| Formula | Space group | System | Method | Remark | Result | lab value |
|---|---|---|---|---|---|---|
| orthorhombic MnClF | No. 31 | - | r²SCAN+U | - | maximum local magnetic moment 4.26 Bohr magnetons; μ_0M_s 0.00 T; magnetic energy difference ΔE = E_other − EFM (lowest-energy other order) -16.5 meV per magnetic atom | - |
| monoclinic Cd₃TeSe₂I₄ | No. 6 | - | HSE | - | cell volume per atom 46.7 Å^3/atom | - |
| Cu2Mn3O8 | C2/m | compare: mixture | GGA-PBE | - | equilibrium volume V0 (GGA-PBE) 10.31 Å^3/atom; ΔEf (PBE) -1.318 eV per atom; largest local magnetic moment in PBE 2.39 Bohr magnetons | volume 10.04 Å³/atom (diffraction) |
| hexagonal lanthanum zirconium antimonide La₃ZrSb₅ | No. 193 | - | DFT-LDA | - | calculated energy band gap 0.00 eV | - |
| K4VP2I2 | P42/m | - | r²SCAN | - | E_f -1.07 eV per atom | - |
| SrSn3O4 | P-62c | - | r²SCAN | - | ρ 5.80 g/cm3; E_hull (compound itself excluded from the hull) 72 meV/atom; atomisation energy per atom 4.70 eV per atom | - |
| Na10Mn13P12 | P4mm | - | r²SCAN | - | cell volume per atom 18.6 Å^3/atom | - |
| monoclinic sodium copper iron sulfide NaCuFe₂S₄ | No. 8 | - | r²SCAN | - | largest altermagnetic splitting between spin-up and spin-down bands 0.36 eV; average altermagnetic spin splitting 0.088 eV; energy by which the lowest altermagnetic ordering is favored over its best non-AM competitor 0.2 meV per magnetic atom | - |
| Sr2NCl | R-3m | - | GGA-PBE | - | E_f -1.44 eV per atom | - |
| trigonal sodium silver bromide Na₂AgBr₃ | No. 164 | - | HSE | - | calculated minimum vertical gap between the valence and conduction bands 3.18 eV | - |
| cubic nickel palladium boride Ni₂₀Pd₃B₆ | No. 225 | - | GGA-PBEsol | - | ρ 9.10 g/cm3; total density of states (TDOS) at EF 0.99 per eV per atom | - |
| triclinic PtSeI | No. 2 | - | rev-vdW-DF2 | - | ρ 8.45 g/cm3; E_hull (compound itself excluded from the hull) 92 meV/atom | - |
| rhombohedral lithium ruthenium germanide Li₃Ru₄Ge₃ | No. 166 | - | a learned potential, on a structure that the potential relaxed and DFT didn't | - | MLIP-relaxed volume (no DFT relaxation) 12.96 Å^3/atom; ΔEf with both energy and relaxation from an ML potential instead of DFT -0.221 eV per atom; MLIP energy above competing phases (MLIP-relaxed structure, no DFT relaxation) 60 meV/atom | - |
| tetragonal intermetallic Gd₂Ir₅Be₂Sn | No. 127 | - | PBEsol, fully quasi-harmonic | - | PBEsol orientation-averaged coefficient of linear thermal expansion α at 300 K in the full quasiharmonic approximation 9.7 10⁻⁶/K | - |
| orthorhombic sodium lithium gold silicide NaLiAu₂Si₂ | No. 44 | - | r²SCAN | - | magnetic moment 0.00 Bohr magnetons per atom | - |
| CuCo2O3 | R-3m | - | r²SCAN+U | - | E_f -1.03 eV per atom | - |
| Li6RhBr8 | I4/mmm | - | r²SCAN+rVV10 | the magnetic order is undecided | magnetic moment 0.07 Bohr magnetons per atom | - |
| hexagonal intermetallic NaRh₆Sn₄ | No. 187 | - | r²SCAN | - | cell volume per atom 18.1 Å^3/atom | - |
| orthorhombic zirconium copper phosphide Zr₅CuP₃ | No. 38 | - | r²SCAN | - | ρ 6.48 g/cm3; E_hull (compound itself excluded from the hull) 124 meV/atom; atomisation energy per atom 5.78 eV per atom; total density of states (TDOS) at EF 0.44 per eV per atom | - |
| tetragonal barium rhodium iridium nitride Ba₂RhIrN₂ | No. 123 | - | r²SCAN | - | ρ 7.69 g/cm3; atomisation energy per atom 5.05 eV per atom; total density of states (TDOS) at EF 0.22 per eV per atom | - |
| orthorhombic cesium magnesium palladium fluoride CsMgPdF₅ | No. 63 | - | r²SCAN+rVV10 | - | magnetic moment 0.00 Bohr magnetons per atom | - |
| Y3Ni2CuGa3 | P-62m | - | r²SCAN | - | ρ 6.76 g/cm3; E_hull (compound itself excluded from the hull) 31 meV/atom; atomisation energy per atom 4.38 eV per atom; total density of states (TDOS) at EF 0.66 per eV per atom | - |
| TiFe2Zn | I4/mmm | - | r²SCAN | - | calculated energy band gap 0.00 eV | - |
| orthorhombic ordered LuSn₁.₅Ge₀.₅ | No. 51 | - | r²SCAN | - | magnetic moment 0.00 Bohr magnetons per atom | - |
| rhombohedral ZrNF (zirconium nitride fluoride) | No. 166 | - | rev-vdW-DF2 | - | cell volume per atom 13.4 Å^3/atom | - |
| monoclinic Al₂K₂As₂O₇ | No. 8 | - | HSE | - | calculated energy band gap 4.71 eV | - |
| rhombohedral MgS₂O₆ | No. 148 | - | GGA-PBE | - | E_f -1.61 eV per atom | - |
| chalcopyrite beryllium silicon nitride | No. 122 | - | r²SCANh | - | calculated minimum vertical gap between the valence and conduction bands 4.93 eV; ρ 3.27 g/cm3; E_hull (compound itself excluded from the hull) -141 meV/atom | BeSiN2 (wurtzite, P63mc): density 3.12 g/cm³ (pycnometric) |
| hexagonal intermetallic ThPdPb | No. 186 | - | r²SCAN | - | ρ 11.90 g/cm3; E_hull (compound itself excluded from the hull) -40 meV/atom; atomisation energy per atom 5.02 eV per atom; total density of states (TDOS) at EF 0.09 per eV per atom | - |
| orthorhombic potassium platinum telluride K₂PtTe | No. 63 | - | HSE | - | E_f -0.76 eV per atom | - |
| tetragonal HfLa₂N₂Te₂ | No. 139 | - | r²SCAN+rVV10 | - | cell volume per atom 22.3 Å^3/atom | - |
| monoclinic Fe₆O(PO₄)₄(OH)₂·H₂O | No. 5 | - | r²SCAN+U | - | magnetic moment 0.00 Bohr magnetons per atom | - |